1. Ir1 O4 Ru1 in Cmmm, no. 65: r2SCAN+SOC N(E) within ~0.2 eV of EF 0.454 states/eV per atom
2. tetragonal scheelite BiVO4 in I41/a: r²SCAN average volume per atom 12.7 Å³/atom; vs experiment: BiVO4 (Pbcn): volume = 13.46 Å³/atom (diffraction)
3. B2 N1 P1 in P3m1, no. 156, under biaxial strain of +1% in the (10-10) plane: DFT-LDA elastic strain energy 3.072 meV atom⁻¹, ⟨σ∥⟩ (tension positive) 6.040 GPa
4. Se1 Zr2 in P63/mmc, no. 194, under biaxial strain of +1.5% in the (11-20) plane: r²SCAN average volume per atom 22.3 Å³/atom; vs experiment: unstrained Se1 Zr2 (Pnnm): volume = 19.91 Å³/atom (diffraction)
5. Ca6 O8 Sn1 in Fm-3m, no. 225: GGA-PBEsol εs 12.1
6. Al1 Ti4 in I4/m, no. 87: WC N(E) within ~0.2 eV of EF 1.357 states/eV per atom
7. Ni4 Sn1 Zr1 in F-43m, no. 216: r2SCAN+rVV10 N(E) within ~0.2 eV of EF 0.914 states/eV per atom
8. V1 Zn1 in P21/m, no. 11: GGA-PBEsol aggregate compressional wave velocity VP 5.799 km/s, S-wave velocity of the polycrystalline material 3.066 km/s, θD^el 432.6 K
9. Al2 Ga3 P6 Tl1 in P3m1, no. 156: MACE-MPA-0 (machine-learned potential) K0 80 GPa
10. Ti2AlN in P63/mmc, +2% uniaxial strain along [1-100], other dimensions held: r²SCAN softest optical mode frequency at q = 0 (negative if unstable) 106.3 1/cm
11. SrCaAlNbO6 in F-43m: MACE-MPA-0 (machine-learned potential) θD^el 621.3 K
12. Co1 Ru2 Ta1 in P4/mmm, no. 123: PET-OMat-S (machine-learned potential) formation enthalpy -0.19 eV atom⁻¹
13. Ti2C in Pbcn: LAK formation enthalpy -0.66 eV atom⁻¹
14. C1 Ga4 O4 in I-4, no. 82: HSE density 5.035 g/cm3, average distance from each atom to its closest neighbor 1.885 Å, cell parameter a 7.094 Å, lattice parameter c 4.651 Å, average distance from the Ga site to its 4 nearest neighbors 1.911 Å
15. Nb5 Ti2 in R-3m, no. 166: MACE-MPA-0 (machine-learned potential) formation enthalpy 0.01 eV atom⁻¹
16. Ag3 Bi1 S4 in I-42m, no. 121: DFT-LDA average volume per atom 23.3 Å³/atom
17. Mg1 N2 Ti1 in R-3m, no. 166, at a pressure of 3 GPa: revTPSS average volume per atom 9.7 Å³/atom
18. Bi1 Te1 Zn1 in Pmn21, no. 31: SevenNet-0 (machine-learned potential) (remark: doubtful: it relaxed to a cell whose proportions differ from the given one's by over 8%) average volume per atom 28.9 Å³/atom
19. NaPS2 in C2/c: N12 formation enthalpy -0.50 eV atom⁻¹
20. C2 Nb1 Ta2 in R-3m, no. 166: PET-OMAD-S (machine-learned potential) C44 125.1 GPa, νH 0.281, aggregate compressional wave velocity VP 5.683 km/s, S-wave velocity of the polycrystalline material 3.135 km/s, θD^el 447.0 K
21. Cu2 O3 Si1 in Cmc21, no. 36, under biaxial strain of +1.6% in the (100) plane: HSE06+D3(BJ) average volume per atom 12.6 Å³/atom
22. rutile MoO2 in P42/mnm, no. 136: r²SCAN (remark: doubtful: the cells may be in different spin or electronic states, so their differences needn't come from the stated change) cell parameter a 4.634 Å, lattice parameter c 3.189 Å; vs experiment: a = 4.847, c = 2.814 Å (diffraction)
23. Cr1 Hf1 Ti2 in Immm, no. 71: HSE N(E) within ~0.2 eV of EF 0.703 states/eV per atom, average electron speed at the Fermi level 3.676 10⁵ m/s
24. Ag1 Ni4 in R-3m, no. 166, keeping the Pd4Ag lattice: EAM (force field) softest optical mode frequency at q = 0 (negative if unstable) 28.48 1/cm
25. Co1 Mn1 P4 in P2/m, no. 10, keeping the MnRuP4 lattice: HSE calculated electronic band gap 0.00 eV
26. Al1 Au2 F6 Na1 in R-3, no. 148: PET-MAD-S 1.6+D3(BJ) (machine-learned potential) average volume per atom 12.6 Å³/atom
27. Ag3 Cd2 in Immm, no. 71, -4.5% axial strain in the [001] direction: vdW-DF3-opt1 calculated electronic band gap 0.00 eV
28. N2 Ta1 W1 in P31m, no. 157: GGA-PBEsol average volume per atom 11.0 Å³/atom
29. Al1 La1 S1 Se1 in Pm, no. 6: LDA (VWN) (remark: doubtful) mh* (harmonic average over directions) 1.107 m_0
30. Mg1 Se2 Zn1 in P-4m2, no. 115, under +2.25% shear between [100] and [001]: GGA-PBEsol calculated electronic band gap 1.68 eV
31. Ca1 N4 Sn2 Sr1 in P4mm, no. 99: HSE density 5.448 g/cm3, average distance from each atom to its closest neighbor 2.137 Å, cell parameter a 3.925 Å, lattice parameter c 8.332 Å, average distance from the Sn site to its 5 nearest neighbors 2.128 Å
32. Mg2Cd2HgTe5 in Imm2, -0.8% biaxial strain in the (100) plane: r²SCAN (remark: without LO-TO splitting) highest phonon wavenumber at q = 0 (without LO–TO splitting) 256 1/cm